Calculated properties

r2SCAN meta-GGA gives Pd₃PtSr₂ (R-3m) a calculated energy band gap of 0.00 eV. mBEEF gives ZrHf₂Se₂Te₄ (P3m1) (uniaxial [11-20] strain of +1.6%, laterally clamped) a calculated energy band gap of 0.00 eV. BEEF-vdW predicts that GeBiTe₂Se (C2) has a calculated energy band gap of 0.51 eV. LAK gives BaSbO₃ (R-3) a calculated energy band gap of 1.39 eV. In experiments on BaSbO3 (breathing-distorted cubic perovskite, Fm-3m), the smallest direct gap is 2.54 eV (powder, 300 K, diffuse reflectance spectroscopy). DFT-LDA gives β1-AlCu₃ (Fm-3m) (+1% uniaxial strain parallel to [001]) a calculated energy band gap of 0.00 eV. HSEsol predicts that BiSbSTe2 (Cm) has a calculated energy band gap of 0.73 eV. HSE06 hybrid DFT predicts that TiAu2 (I4/mmm) has a calculated energy band gap of 0.00 eV. HSE06 hybrid DFT gives Ge₅Si₃ (R3m) (-1.2% uniaxial strain parallel to [11-20]) a calculated energy band gap of 0.95 eV. vdW-DF-C09 gives Cu₃O (P6₃22) a calculated energy band gap of 0.00 eV. DFT (PBEsol) gives Cu₃CsO₂ (P-3m1) a calculated energy band gap of 1.47 eV. WC gives CdSc2Ag (P4/mmm) a calculated energy band gap of 0.00 eV. evGW0@PBEsol gives AgHS (Aem2) ((100) plane strained biaxially by +1.5%, remaining dimensions unchanged) a calculated energy band gap of 3.33 eV. HSE06 hybrid DFT gives ZrScLaMgO (Pmmm) a calculated energy band gap of 0.00 eV. r2SCAN meta-GGA predicts that low cristobalite (SiO₂) ((100) in-plane biaxial strain of -1%) has a calculated energy band gap of 6.37 eV. Experiment gives unstrained SiO2 (hexagonal, P3121) a band gap of 8.9 eV (direct). HSE06 hybrid DFT gives Zn₂PdTi (Pmmn) a calculated energy band gap of 0.00 eV. r2SCAN+D3(BJ) predicts that AgLuSSe (R-3m) ((11-20) in-plane biaxial strain of +1.5%) has a calculated energy band gap of 1.78 eV. rev-vdW-DF2 gives Cu3AsS4 (Pmn21) (-0.5% biaxial strain in the (100) plane) a calculated energy band gap of 0.00 eV. Measurements on unstrained Cu3AsS4 (enargite, Pmn21) find a band gap of 1.28 eV. HSE06 hybrid DFT predicts that GaLiS₂ (P-4m2) has a calculated energy band gap of 3.43 eV. Experimentally, GaLiS2 (orthorhombic Pna21) has a band gap of 4.15 eV (single crystal, optical absorption). HLE16 gives Mg₃N₂ (R-3c) a calculated energy band gap of 1.78 eV. Measurements on Mg3N2 (Ia-3) find a band gap of 2.8 eV. DFT (PBEsol) gives PdMg₂O₄ (Cmmm) a calculated energy band gap of 1.56 eV. TM gives rhombohedral NbKO₃ (uniaxial [1-100] strain of +1.5%, laterally clamped) a calculated energy band gap of 2.49 eV. OFR2 gives Pb₂MgGe₂S₅ (R3m) a calculated energy band gap of 0.27 eV. HSE06 hybrid DFT predicts that AlCoSi (P4/nmm) has a calculated energy band gap of 0.00 eV. evGW0@r2SCAN predicts that AlGaIn₂P₄ (Pmm2) has a calculated energy band gap of 2.15 eV. Experimentally, Al0.25Ga0.25In0.5P (alloy, F-43m) has a band gap of 2.25 eV (disordered alloy, at direct-indirect crossover composition). HSE06+D3(BJ) gives SeO2 (P42/mbc) (-2% biaxial strain in the (001) plane) a calculated energy band gap of 5.12 eV. AM05 gives Zn₂Pt₄ScYSr₂ (C222) a calculated energy band gap of 0.00 eV. HSE06 hybrid DFT gives Mo₅ZrGe₂ (P-4m2) a calculated energy band gap of 0.00 eV. HSE06 hybrid DFT gives AgNi₄ (R-3m) (at the lattice parameters of Pd₄Ag) a calculated energy band gap of 0.00 eV. HSE03 gives Ta₃HfCN₃ (Pm-3m) a calculated energy band gap of 0.00 eV. BEEF-vdW predicts that AlZrHf (Pm) has a calculated energy band gap of 0.00 eV. SCAN0 gives MgBaO₂ (P4/nmm) (external pressure of 16 GPa) a calculated energy band gap of 5.28 eV. mBJ predicts that TaCrSr₂O₆ (I4/m) (remark: not the ground state) has a calculated energy band gap of 2.92 eV.